Simulation summary

ordered Hg$_{0.25}$Zn$_{0.75}$O in C2 was studied in r2SCAN+rVV10, where its atomic volume equals 13 Å³ per atom. NaCdIn$_2$ in R$\bar{3}$m was studied in r2SCAN+rVV10, where its atomic volume equals 24 Å³ per atom. HfMoC$_2$ in R$\bar{3}$m was studied in DFT (r2SCAN), where its atomic volume equals 11 Å³ per atom. Within DFT-PBEsol, BaCd$_2$In$_2$ in I4/mmm is found to have an atomic volume of 28 Å³ per atom. ScFeP in Pnma was studied in r2SCAN+rVV10, where its atomic volume equals 14 Å³ per atom. Pd$_2$ZrIn in Fm$\bar{3}$m was studied in DFT (r2SCAN), where its atomic volume equals 18 Å³ per atom. Within DFT (r2SCAN), CsAu$_3$S$_2$ in P$\bar{3}$m1 is found to have an atomic volume of 30 Å³ per atom. In experiments on it, the volume is 28.11 Å³/atom (diffraction). CaZrNbN$_3$ in P3m1 was studied in DFT (r2SCAN), where its atomic volume equals 12 Å³ per atom. NiSnSe in Pca21 was studied in r2SCAN+rVV10, where its atomic volume equals 18 Å³ per atom. SrNiCuSi in R3m was studied in DFT-PBEsol, where its atomic volume equals 19 Å³ per atom. BeAlF$_5$ in Cmc2$_1$ was studied in r2SCAN+rVV10, where its atomic volume equals 12 Å³ per atom. Ca$_4$Mg$_2$N$_3$ in P$\bar{3}$m1 was studied in DFT (r2SCAN), where its atomic volume equals 19 Å³ per atom. Ba$_2$CaCl$_6$ in P$\bar{6}$2m was studied in r2SCAN+rVV10, where its atomic volume equals 26 Å³ per atom. Within DFT (r2SCAN), Ba$_2$IrO$_4$ in I4/mmm is found to have an atomic volume of 15 Å³ per atom. Li2NiCuP2 in P-4m2 was studied in DFT (r2SCAN), where its atomic volume equals 13 Å³ per atom. Within r2SCAN+rVV10, calcium chlorite in C2/m is found to have an atomic volume of 16 Å³ per atom. In the lab, Ca(ClO2)2 (Ccce) shows a volume of 14.84 Å³/atom (293 K, diffraction). Within hybrid DFT (HSE06), SrLaO$_2$Br in Cmcm is found to have an atomic volume of 23 Å³ per atom. Within r2SCAN+rVV10, Li$_2$PdF$_6$ in P$\bar{3}$1m is found to have an atomic volume of 10 Å³ per atom. As measured, Li2PdF6 (P21/c) has a volume of 10.73 Å³/atom (diffraction). Within r2SCAN+rVV10, VMo$_2$NiB$_3$ in Cmcm is found to have an atomic volume of 10 Å³ per atom. RbSb$_3$O$_4$I$_2$ in P1 was studied in DFT (r2SCAN), where its atomic volume equals 25 Å³ per atom. ErSc$_3$O$_6$ in Ibca was studied in DFT (r2SCAN), where its atomic volume equals 12 Å³ per atom. Within r2SCAN+rVV10, In2IBr in Pmmn is found to have an atomic volume of 34 Å³ per atom. Zr$_2$CBi in P6$_3$/mmc was studied in DFT (r2SCAN), where its atomic volume equals 19 Å³ per atom. Within optB86b-vdW, Cd$_5$Te$_4$I$_2$ in P$\bar{3}$m1 is found to have an atomic volume of 36 Å³ per atom.